Q: What does PBEsol give for HfTiB2 (P21/m) (-0.5% biaxial strain in the (001) plane)?
A: The N(E) within ~0.2 eV of EF is 0.509 states/eV per atom.

Task: estimate the SCAN result for As1 Fe6 Sn1 (P6̄m2, no. 187).
Answer: N(E) within ~0.2 eV of EF 0.550 states/eV per atom, spin polarisation near the Fermi level -29.89 % and maximum local spin moment 2.705 μ_B

Task: estimate the PBE result for Al2 In1 Ni1 (P2/m, no. 10) (under biaxial strain of +2.4% in the (001) plane, other dimensions fixed) (remark: doubtful).
Answer: N(E) within ~0.2 eV of EF 0.315 states/eV per atom and energy relative to the unstrained structure 9.390 meV atom⁻¹

Q: What does PBE give for Ba1 S2 Zr1 (R3̄m, no. 166) (uniaxially strained by +1.5% along [11̄00])?
A: The N(E) within ~0.2 eV of EF is 0.513 states/eV per atom, the mean carrier speed at the Fermi energy is 3.753 10⁵ m/s, the energy relative to the unstrained structure is 0.944 meV atom⁻¹ and the axial stress under uniaxial loading (tensile positive) is 0.960 GPa.

Task: estimate the PBE result for Mo2 N5 Nb3 (R3̄m, no. 166).
Answer: N(E) within ~0.2 eV of EF 0.608 states/eV per atom

Q: What does PBEsol give for Fe1 Ni1 (P6̄m2, no. 187)?
A: The N(E) within ~0.2 eV of EF is 0.931 states/eV per atom, the mean carrier speed at the Fermi energy is 3.275 10⁵ m/s, the spin polarisation near the Fermi level is -43.57 % and the maximum local spin moment is 2.375 μ_B.
Experiment gives Fe1 Ni1 (alloy, Fm-3m) an ordered moment of 2.6 μB (for Fe, neutron diffuse scattering).

Q: What does PBEsol give for a sheet of HfSiTe (+1% biaxial strain in its plane) (remark: doubtful)?
A: The N(E) within ~0.2 eV of EF is 0.310 states/eV per atom.

Q: What does PBEsol give for As1 Ca1 P1 Ru2 (I4mm, no. 107) (at the lattice parameters of CaFe₂PAs)?
A: The N(E) within ~0.2 eV of EF is 0.443 states/eV per atom.

Q: What does LDA give for a 2D sheet of ordered NbTe₁.₅Se₀.₅?
A: The N(E) within ~0.2 eV of EF is 0.775 states/eV per atom.

Q: What does LAK give for A15 Nb₃Rh (biaxially strained by +1.6% in the (001) plane)?
A: The N(E) within ~0.2 eV of EF is 0.570 states/eV per atom.

Task: estimate the LDA result for Ir1 Pd1 Si2 (Pmn2₁, no. 31).
Answer: N(E) within ~0.2 eV of EF 0.185 states/eV per atom

Task: estimate the PBEsol result for ordered Sr₀.₅Ca₀.₅RuO₃ (I4̄2m, no. 121) (+3% strain along the [110] axis, no transverse cell relaxation).
Answer: N(E) within ~0.2 eV of EF 0.671 states/eV per atom, spin polarisation near the Fermi level -19.83 %, maximum local spin moment 0.782 μ_B, energy relative to the unstrained structure 9.568 meV atom⁻¹ and axial stress under uniaxial loading (tensile positive) 8.141 GPa

Task: estimate the PBEsol result for Al2 Ca1 (I4/mmm, no. 139) (at the lattice parameters of CaCd₂) (remark: doubtful).
Answer: N(E) within ~0.2 eV of EF 0.453 states/eV per atom

Q: What does revPBE give for Nb1 Ta1 Te5 (Pm, no. 6) (at a pressure of 8 GPa) (remark: doubtful)?
A: The N(E) within ~0.2 eV of EF is 0.611 states/eV per atom.

Q: What does PW91 give for Ba2 Cu1 S3 (P6̄, no. 174)?
A: The N(E) within ~0.2 eV of EF is 0.725 states/eV per atom, the spin polarisation near the Fermi level is -30.01 % and the maximum local spin moment is 0.276 μ_B.

Task: estimate the PBEsol result for Ag1 Mo1 (Cmme, no. 67).
Answer: N(E) within ~0.2 eV of EF 0.606 states/eV per atom, mean carrier speed at the Fermi energy 5.638 10⁵ m/s, intraband plasma frequency ωp (isotropic average) 6.255 eV and direction-averaged resistivity scaling figure of merit (ρ0λ) 8.609 10⁻¹⁶ Ω m²

Q: What does PBE give for Au2 Ni5 (C2/m, no. 12) (biaxially strained by -3% in the (001) plane)?
A: The N(E) within ~0.2 eV of EF is 1.584 states/eV per atom, the spin polarisation near the Fermi level is -75.57 %, the maximum local spin moment is 0.544 μ_B, the energy relative to the unstrained structure is 14.80 meV atom⁻¹ and the mean in-plane stress σ∥ (positive = tensile) is -6.139 GPa.

Q: What does PBEsol give for Fe1 Ni2 Ru1 Si4 (Pm, no. 6) (at a pressure of 6 GPa)?
A: The N(E) within ~0.2 eV of EF is 0.390 states/eV per atom.

Q: What does PBE+D3(BJ) give for Sb1 Se4 V1 (P6̄m2, no. 187) (biaxially strained by +2% in the (112̄0) plane)?
A: The N(E) within ~0.2 eV of EF is 0.394 states/eV per atom, the spin polarisation near the Fermi level is -15.31 %, the maximum local spin moment is 0.978 μ_B, the energy relative to the unstrained structure is 4.064 meV atom⁻¹ and the mean in-plane stress σ∥ (positive = tensile) is 1.450 GPa.

Task: estimate the PBE result for Au2 Sb1 (P4/nmm, no. 129) (at the lattice parameters of Cu₂Sb).
Answer: N(E) within ~0.2 eV of EF 0.295 states/eV per atom

Q: What does r2SCAN give for TaSi2C3 (P3m1) (-0.5% biaxial strain in the (0001) plane)?
A: The N(E) within ~0.2 eV of EF is 0.350 states/eV per atom.

Task: estimate the PBE result for ordered Ba₀.₅Ca₀.₅HgO₂ (P4/mmm, no. 123).
Answer: N(E) within ~0.2 eV of EF 0.140 states/eV per atom

Q: What does rev-vdW-DF2 give for Hf1 Si1 Ta1 Zr1 (Pm, no. 6)?
A: The N(E) within ~0.2 eV of EF is 0.900 states/eV per atom.

Q: What does r2SCAN give for cubic perovskite SrNbO₃?
A: The N(E) within ~0.2 eV of EF is 0.246 states/eV per atom.

Q: What does LDA give for B1 N2 Sb1 (P6̄m2, no. 187)?
A: The N(E) within ~0.2 eV of EF is 0.449 states/eV per atom and the mean carrier speed at the Fermi energy is 4.841 10⁵ m/s.

Q: What does r2SCAN give for Re1 Si1 Ti1 (P6̄2m, no. 189) (uniaxially strained by +2% along [0001])?
A: The N(E) within ~0.2 eV of EF is 0.233 states/eV per atom, the energy relative to the unstrained structure is 4.902 meV atom⁻¹ and the axial stress under uniaxial loading (tensile positive) is 5.406 GPa.

Task: estimate the LDA result for Nb2 Se5 (P2/m, no. 10) (at a pressure of 2 GPa).
Answer: N(E) within ~0.2 eV of EF 0.621 states/eV per atom

Q: What does WC give for C1 Ge2 Si2 Sn1 (Imm2, no. 44)?
A: The N(E) within ~0.2 eV of EF is 0.224 states/eV per atom.

Q: What does AM05 give for MoWN2 (P4/mmm)?
A: The N(E) within ~0.2 eV of EF is 0.658 states/eV per atom and the mean carrier speed at the Fermi energy is 5.816 10⁵ m/s.

Q: What does LDA give for a 2D sheet of Al1 Ga2 Sb3 Te9?
A: The N(E) within ~0.2 eV of EF is 0.243 states/eV per atom.

Task: estimate the PBEsol result for Bi1 Cu1 Li1 (F4̄3m, no. 216).
Answer: N(E) within ~0.2 eV of EF 0.445 states/eV per atom and mean carrier speed at the Fermi energy 7.491 10⁵ m/s

Task: estimate the PBEsol result for C1 Ga1 Ge1 V1 (P3m1, no. 156).
Answer: N(E) within ~0.2 eV of EF 0.627 states/eV per atom, spin polarisation near the Fermi level -17.11 % and maximum local spin moment 1.477 μ_B